Calculated properties

With PBE+D3(BJ), we obtain for moissanite-6H (silicon carbide) (started as P63mc (form 2)) a volume of 10.3 Å³ per atom. Experimentally, it has a volume of 10.36 Å³/atom (6-layer polytype, diffraction). With Stillinger-Weber (force field), we obtain for ordered Cd0.5Zn0.5S in P3m1 (+2.4% biaxial strain in the (10-10) plane, other dimensions held) an energy relative to the unstrained cell of 13.16 meV/atom and a mean in-plane stress, positive in tension of 3.672 GPa.